Computed values

- aluminum selenide (R-3m): optPBE-vdW volume per atom 23 Å³ per atom; vs measured: Al2Se3 (Cc): volume 24.63 Å³/atom (diffraction)
- Mg4SnS4Te (R3m): r2SCAN lowest zone-center optical phonon frequency (negative if imaginary) 56.78 cm^-1
- antimony selenobromide (P6_3mc): r2SCAN+D3(BJ) calculated direct band gap 1.148 eV
- Sr4SnP (P4/mmm): PET-MAD-S 1.6 (machine-learned potential) formation energy -0.8 eV/atom
- Hf3ZrC4 (P-6m2): PBEsol volume per atom 12 Å³ per atom
- Ag2PbBr4 (C2/m), +1.5% biaxial strain in the (010) plane: RS-DDH calculated bandgap 4.1 eV
- MgZn5O6 (P-3m1), at 6 GPa: r2SCAN volume per atom 9 Å³ per atom
- ordered In0.5Ga0.25Al0.25Sb0.25As0.75 (P1): HSE06 crystallographic density D_x 5.170 g/cm3, mean nearest-neighbor separation 2.534 Å, cell length a 6.014 Å, b lattice parameter 6.017 Å, c-axis lattice parameter 7.315 Å, As–neighbour distance averaged over the 4 closest atoms 2.567 Å
- rock-salt zinc oxide: PBEsol Poisson's ratio (Voigt–Reuss–Hill average) 0.337, longitudinal wave velocity of the polycrystalline aggregate 6.387 km/s, speed of sound (shear waves, polycrystal) 3.168 km/s, elastic Debye temperature θ_D 495.3 K; vs measured: ZnO (P63mc): transverse speed of sound 2.84 km/s (Voigt-Reuss-Hill average of measured elastic constants); ZnO (wurtzite, P63mc): Poisson's ratio 0.353 (single crystal, average computed from measured stiffnesses), Debye temperature 416 K (calorimetric, low-temperature limit); ZnO (zincite, P63mc): longitudinal speed of sound 6.4 km/s
- Sn3S4Se2 (C2/m), -4.5% uniaxial strain along [010]: r2SCAN+D3(BJ) first-shell Se bond distance (max.) 2.717 Å, strain averaged over the two transverse directions 1.127 %
- Sr2CdO3 (P-3m1): r2SCAN (remark: without LO-TO splitting) top zone-centre optical mode 450 cm^-1
- calcium metaniobate (C2/m), +1% biaxial strain in the (001) plane: vdW-DF calculated bandgap 3.5 eV
- SnPbGe3Si3 (Pm), -1% biaxial strain in the (001) plane: PBEsol lowest zone-center optical phonon frequency (negative if imaginary) 36.53 cm^-1
- alpha-TiCu4: PET-MAD-S 1.6 (machine-learned potential) lowest zone-center optical phonon frequency (negative if imaginary) 162.0 cm^-1
- TiPtSi (Pnma): PET-OMAD-S (machine-learned potential) compression modulus 187 GPa
- Li2AgInCl6 (R3): MACE-MPA-0 (machine-learned potential) volume per atom 23 Å³ per atom
- Ta6IrPd (I4/mmm): PET-OMat-S (machine-learned potential) elastic constant C44 72.70 GPa, Poisson's ratio (Voigt–Reuss–Hill average) 0.374, longitudinal wave velocity of the polycrystalline aggregate 4.124 km/s, speed of sound (shear waves, polycrystal) 1.851 km/s, elastic Debye temperature θ_D 240.0 K
- ordered Cd0.5Zn0.5Te (Pmn2_1): PET-MAD-S 1.6 (machine-learned potential) volume per atom 32 Å³ per atom
- Pd5CdAs (P4/mmm), on the lattice of Pd5InAs: HSE06 electronic density of states near the Fermi level (within about 0.2 eV) 0.258 states/eV per atom
- A15 tantalum: LDA (VWN) electronic density of states near the Fermi level (within about 0.2 eV) 1.105 states/eV per atom
- La2TaNb3Rh4 (C222): r2SCAN crystallographic density D_x 9.049 g/cm3, mean nearest-neighbor separation 2.739 Å, cell length a 6.353 Å, b lattice parameter 10.50 Å, c-axis lattice parameter 6.324 Å, mean bond length between the Rh site and its 5 nearest neighbours 2.603 Å
- WCo2Ni (I4/mmm): EAM (force field) (remark: doubtful: it relaxed to a cell whose proportions differ from the given one's by over 8%; without LO-TO splitting) top zone-centre optical mode 289 cm^-1
- OsGaAl (I4mm): HSE06 calculated direct band gap 2.017 eV
- 1T-hafnium disulfide, -0.75% biaxial strain in the (0001) plane: rev-vdW-DF2 calculated bandgap 0.9 eV; vs measured: unstrained HfS2 (CdI2-type layered hexagonal, P-3m1): band gap 2.01 eV (single crystal, 300 K, optical absorption)
- ordered Hf0.5Zr1.5TaN3 (P-6m2): PBEsol (remark: doubtful) phonon-limited electrical resistivity ρ_c at 300 K 18.36 μΩ·cm
- ordered AlP0.2As0.2Sb0.6 (Imm2): PBE0 calculated bandgap 2.3 eV
- bismuth oxysulfide (Pnnm), +1% uniaxial strain along [001]: LDA (remark: doubtful; without LO-TO splitting) top zone-centre optical mode 534 cm^-1
- SmIrPt (Imma): r2SCAN electronic density of states near the Fermi level (within about 0.2 eV) 1.375 states/eV per atom, spin polarization near the Fermi level 71.26 %, largest local magnetic moment (spin contribution) 5.540 Bohr magnetons
- Sc2N (P-3m1): SevenNet-l3i5 (machine-learned potential) (remark: without LO-TO splitting) top zone-centre optical mode 427 cm^-1
- NbRuIrCo (Pmmm), at 1.5 GPa: optB88-vdW electronic density of states near the Fermi level (within about 0.2 eV) 0.886 states/eV per atom, average band velocity magnitude at E_F 4.046 10⁵ m/s
- VSi (P2_13), on the lattice of CrSi: WC electronic density of states near the Fermi level (within about 0.2 eV) 0.448 states/eV per atom
- ordered BeCd0.5Zn0.5S2 (P3m1): DD-r2SCANH+SOC calculated bandgap 3.6 eV